Calculated properties

r²SCAN run on Hg₅Hf₉C₈ (P3̄m1) finished: cell volume per atom = 15.9 Å³ per atom
r2SCAN+rVV10 run on NaSbTe₂(101̄1) surface (P3̄m1) finished: specific surface energy = 0.34 J m⁻²
r²SCAN run on Ir₃Ni₂La(213̄1) surface (P6/mmm), spin polarization neglected finished: specific surface energy = 2.24 J m⁻²
RPBE run on Pd₉Te₄ (P2₁/c) (remark: on (110)) finished: Cdl (RPBE) = 13.6 μF/cm², RPBE potential of zero charge U_PZC = -0.09 V
an optimally tuned hybrid (PBE-based, with a spin-orbit correction) run on anorpiment (As₂S₃) finished: calculated direct–fundamental bandgap difference (optimally tuned hybrid functional) = 0.26 eV
r²SCAN run on La₅Ge₄ (Pnma) (remark: the magnetic order is undecided) finished: largest site-resolved magnetic moment = 0.13 μ_B, saturation magnetic polarisation Js = 0.04 T, absolute spin polarisation at the Fermi level = 16 %
HSE06 run on BiKO₂ (C2/c) finished: cell volume per atom = 19.7 Å³ per atom [measured: volume 18.92 Å³/atom (diffraction)]
r2SCAN+U run on V₅Lu₆SiO₂₄ (I4̄m2) finished: mass density = 6.26 g/cm^3, E_compound − E_competing phases = 34 meV/atom
HSEsol run on TlIn16Se7S16 (Pmm2), no spin finished: mass density = 4.30 g/cm^3
PBEsol against the same mixture run on NbPS (Immm), compare: mixture finished: E(compound) − E(competing-phase mixture) in PBEsol = 38 meV/atom
r2SCANh run on Si₁₅C₁₆P (Pm) finished: mass density = 3.27 g/cm^3, E_compound − E_competing phases = 74 meV/atom
PBEsol run on Cu₂RhTh₂ (Cmcm) finished: compression modulus = 116 GPa
r2SCAN+D4 run on rocksalt GeS finished: magnetic moment = 0.00 μ_B/atom
r2SCAN+rVV10 run on La₄CaSi₃O₁₃ (P3̄) finished: mass density = 5.16 g/cm^3, E_compound − E_competing phases = -44 meV/atom, E_coh per atom = 6.98 eV/atom
G₀W₀@r2SCAN, before the exciton run on rutile SnO₂ (P4₂/mnm) finished: calculated Eg (G0W0, no excitonic correction) = 3.42 eV
r2SCAN+U run on Ni₃₁Li₂O₃₂ (R3̄m) finished: largest site-resolved magnetic moment = 1.66 μ_B, saturation magnetic polarisation Js = 0.04 T, min(E_non-FM) − EFM = -105 meV per magnetic atom
r2SCAN+rVV10 run on TaTe2I2 (C2/m), (110) surface finished: specific surface energy = 0.18 J m⁻²
r²SCAN run on Pt₃Ho (Pm3̄m) finished: mass density = 18.36 g/cm^3, E_compound − E_competing phases = -103 meV/atom, DOS at the Fermi level = 0.72 per eV per atom
r2SCAN+U run on tetragonal Cr₂CuO₄(001) surface (I4₁/amd) finished: work function Φ = 4.94 eV
r²SCAN run on W₃TaTi₂₂Sc₇N₃₃ (P1) finished: cell volume per atom = 10.1 Å³ per atom
r²SCAN run on KGd2Ru8Si4As4 (P4/mmm), (001) surface finished: work function Φ = 2.72 eV
r2SCAN+rVV10 run on SrY4Ga5 (Cmcm) finished: shear elastic modulus = 41 GPa, tensile modulus = 99 GPa
r2SCAN+rVV10 run on Hf₂Si₃Se (Cmcm) finished: cell volume per atom = 17.0 Å³ per atom
HSEsol run on Cd₁₅CaGe₁₅SiAs₃₂ (P1) finished: cell volume per atom = 24.7 Å³ per atom
r2SCAN, against HSE06's band edges run on Y₆Dy₉H₄O₁₅F₁₁ (Cm), Ca_Dy defect (remark: 4f levels left out) finished: donor level below the CBM = 3.25 eV, acceptor charge transition level referenced to the VBM = 2.35 eV, deepest defect level measured from the nearest band edge = 2.35 eV
r²SCAN run on Zr₆C₅O (C2/m) finished: shear elastic modulus = 173 GPa, tensile modulus = 413 GPa
HSE06 run on SnAlAgS₄ (I4̄) finished: formation energy = -0.68 eV/atom
r²SCAN run on Re₅ZrSc₂ (R3̄m) finished: calculated E_gap = 0.00 eV
a learned potential (on structures that it relaxed and DFT didn't) run on V₄Cr₁₁O₂₄ (R3), ion: Cu, by: interstitial, directions: 1 finished: copper interstitial migration energy along the most favorable pathway (machine-learning potential) = 4.99 eV
r²SCAN run on BaZnBO₃F (P6̄) finished: compression modulus = 92 GPa
r²SCAN run on CdTi₄As₆O₂₄ (P2₁/c) finished: mass density = 3.76 g/cm^3, E_compound − E_competing phases = 13 meV/atom, E_coh per atom = 5.01 eV/atom
HSE06 run on MgAlTe2I (I-42d) finished: calculated E_gap = 2.64 eV